Simulation summary

HSE06 run on PtV3 [Pm-3m] (remark: doubtful: it includes the strain energy of another functional's geometry) finished: formation energy = -0.28 eV/atom
PBEsol run on Zr4PbC2Se [P-6m2] finished: formation energy = -1.05 eV/atom
r2SCAN run on Mn2IrCo2PdGa2 [P-4m2] finished: formation energy = -0.43 eV/atom
PBEsol run on Sn2BAs [Cmcm] finished: formation energy = 0.27 eV/atom
PET-OMat-S (machine-learned potential) run on InFeY3 [Pm-3m] finished: formation energy = -0.05 eV/atom
PET-OMAD-S (machine-learned potential) run on AlCu3Ag4 [I4/mmm] finished: formation energy = 0.01 eV/atom
HSE06 run on GaBPAs [Pmm2] (remark: doubtful: it includes the strain energy of another functional's geometry) finished: formation energy = -0.16 eV/atom
MACE-MPA-0 (machine-learned potential) run on AuPtBa4 [C2/m] finished: formation energy = -0.58 eV/atom
rMS-RPBEl run on LiMg3Ba4 [P4/mmm] finished: formation energy = -0.03 eV/atom
optB88-vdW run on ScB2YN4 [Pmm2] (remark: doubtful: it includes the strain energy of another functional's geometry) finished: formation energy = -0.93 eV/atom
LDA run on Zr2GeSb3 [P-4m2] (remark: doubtful: it includes the strain energy of another functional's geometry) finished: formation energy = -0.66 eV/atom
optB86b-vdW run on Sn2NbTe3SSe2 [Cm] (remark: doubtful: it includes the strain energy of another functional's geometry) finished: formation energy = -0.37 eV/atom
SevenNet-l3i5 (machine-learned potential) run on SnCoTe [P21/c] finished: formation energy = -0.22 eV/atom
TM run on AuAgCs6O2 [P-6m2] finished: formation energy = -0.63 eV/atom
MACE-MPA-0 (machine-learned potential) run on In3Al2P2Sb3 [R3m] finished: formation energy = -0.17 eV/atom
r2SCAN run on Ga2B4AsSb5 [Pmm2] finished: formation energy = 0.23 eV/atom
BEEF-vdW run on LaSb [P4/mmm] finished: formation energy = -1.01 eV/atom [expt.: LaSb (Fm-3m): formation enthalpy -1.353 eV/atom (300 K, direct-reaction isoperibol calorimetry)]
HSE06 run on NiCo2HfSi5 [P3m1] (remark: doubtful: it includes the strain energy of another functional's geometry) finished: formation energy = -0.38 eV/atom
SevenNet-0+D3(BJ) (machine-learned potential) run on CdCs2Te2 [Ibam] finished: formation energy = -0.89 eV/atom
SCAN+rVV10 run on Ni7Ta [P-6m2] (remark: doubtful: it includes the strain energy of another functional's geometry) finished: formation energy = -0.08 eV/atom
WC run on Sr3Mg4Y [P4/mmm] finished: formation energy = -0.09 eV/atom
RPA@r2SCAN run on GaSc2YN4 [Cm] finished: formation energy = -1.49 eV/atom
BLYP run on Ga2NbTi2 [P4/mbm] (remark: doubtful: it includes the strain energy of another functional's geometry) finished: formation energy = -0.26 eV/atom
PBEsol run on CaAgAuGeS4 [C2] finished: formation energy = -0.68 eV/atom